How well do first-principles methods describe Ho(CH3ON)2(HCO2)3 (C2)?

Volume: calculated: r2SCAN meta-GGA 9.75 Å³/atom | expt.: 9.94 Å³/atom (293 K, diffraction)